{"compound": "Sb2AsSe2", "space_group": "C2/m", "system": "sheet, 2 layers", "method": "r2SCAN meta-GGA", "electron affinity [eV]": 3.83}
{"compound": "zirconium niobium selenide (Zr₂NbSe₆)", "space_group": "C2/m", "system": "atomically thin sheet, 1 monolayer", "method": "DFT-LDA", "work function [eV]": 5.46}
{"compound": "scandium selenide (Sc₂Se)", "space_group": "P6₃/mmc", "system": "sulfur incorporated on the selenium sublattice, substitution level 1/8", "method": "rVV10", "remark": "doubtful: it includes the strain energy of another functional's geometry", "substitution energy [eV]": -0.81}
{"compound": "B19 WIr (110) surface", "system": "d_slab = 3.5 Å", "method": "DFT (PBEsol)", "surface energy [J/m2]": 3.54}
{"compound": "Ga₃NAsSb (100) surface", "space_group": "Imm2", "system": "d_slab = 3.7 Å", "method": "DFT (PBEsol)", "work function [eV]": 4.51}
{"compound": "ScZn₂Ga₂ intermetallic", "space_group": "I4/mmm", "system": "(100) surface, d_slab = 5.9 Å", "method": "DFT (PBEsol)", "work function [eV]": 4.38}
{"compound": "titanium molybdenum aluminum carbide (Ti₂MoAlC₂)", "space_group": "P6₃mc", "system": "neutral antisite titanium on the aluminum sublattice, periodic cell with 48 atoms", "method": "N12", "density of states within about 0.4 eV of the Fermi level [states/eV per atom]": 0.425}
{"compound": "Pt₂NiCu₂Al₇ intermetallic", "space_group": "Cm", "system": "neutral antisite aluminum on the copper sublattice (next to 5 Al and 3 Ni), 36 atoms per supercell, pure elements as reference", "method": "r2SCAN+rVV10+SOC", "remark": "doubtful: it includes the strain energy of another functional's geometry", "formation energy [eV]": 0.13}
{"compound": "Np₂Pd₂In intermetallic", "space_group": "P4/mbm", "method": "DFT (PBEsol)", "remark": "not the ground state", "magnetic moment [μB/atom]": 1.55}
{"compound": "Li₃Zn₅Ag₆ intermetallic", "space_group": "Amm2", "method": "vdW-DF3-opt1", "theoretical band gap [eV]": 0.00}
{"compound": "OsSbTe (010) surface", "space_group": "P2₁/c", "system": "d_slab = 9.8 Å", "method": "HSE03", "theoretical band gap [eV]": 0.00}
{"compound": "Pt2SSe3", "system": "neutral S-on-Se antisite (site 6 of 6) in a sheet, 36-atom cell", "method": "HSE06 hybrid DFT", "height between the outermost atoms [Å]": 2.757, "mean outward shift of the defect site's first shell of neighbours [Å]": -0.012, "largest shift of a host atom [Å]": 0.041}
{"compound": "ceria (CeO₂)", "system": "(111) surface, d_slab = 15.6 Å", "method": "r2SCAN+SOC", "ionization potential [eV]": 6.56, "experiment": "CeO2 (Fm-3m): ionisation energy = 7.55 eV (film, (111) face, photoelectron spectroscopy)"}
{"compound": "AuCuSi", "space_group": "F-43m", "system": "neutral O interstitial, 24-atom cell", "method": "r2SCAN+D3(BJ)", "density of states within about 0.4 eV of the Fermi level [states/eV per atom]": 0.316}
{"compound": "Ta3Sn", "space_group": "Pm-3n", "system": "Ir substituting for Sn, 1 in 8", "method": "HSE06 hybrid DFT", "substitution energy [eV]": -1.11}
{"compound": "Pt₂AuZn₆ intermetallic", "space_group": "C2/m", "system": "(010) surface, d_slab = 3.8 Å", "method": "PET-MAD-S 1.6 (machine-learned potential)", "surface energy [J/m2]": 1.12}
{"compound": "Ca₂Pd₃Zn intermetallic", "space_group": "R-3m", "system": "strontium incorporated on the calcium sublattice, substitution level 1/8", "method": "r2SCAN meta-GGA", "substitution energy [eV]": 0.33}
{"compound": "Cd₄ZnSe₄Te", "space_group": "Cm", "system": "neutral tellurium interstitial, periodic cell with 30 atoms", "method": "HSE06 hybrid DFT", "theoretical widest gap near the Fermi level [eV]": 1.322, "theoretical gap between filled and empty levels [eV]": 1.322}
{"compound": "CoAg2Ni6Cu6", "space_group": "Fmm2", "method": "MACE-MPA-0 (machine-learned potential)", "bulk modulus [GPa]": 147}
{"compound": "BaPdNiGa intermetallic", "space_group": "R3m", "method": "DFT (PBEsol)", "density of states within about 0.4 eV of the Fermi level [states/eV per atom]": 0.543}
{"compound": "indium gallium arsenide (In₃GaAs₄)", "space_group": "Pmm2", "system": "neutral gallium interstitial, 32 atoms per supercell, pure elements as reference", "method": "DFT-LDA", "remark": "doubtful: it includes the strain energy of another functional's geometry", "formation energy [eV]": 1.71}
{"compound": "In₆Ga₂TeSe₇", "system": "neutral antisite tellurium on the gallium sublattice (next to 1 In, 1 Se and 2 Te) in a sheet, 32 atoms per supercell, pure elements as reference", "method": "DFT (PBEsol)", "formation energy [eV]": 1.98}
{"compound": "PtPdS4", "space_group": "C2/m", "method": "r2SCAN+rVV10", "volume [Å³/atom]": 18.3}
{"compound": "CsMoO3", "space_group": "P21/m", "method": "r2SCAN meta-GGA", "theoretical band gap [eV]": 1.67}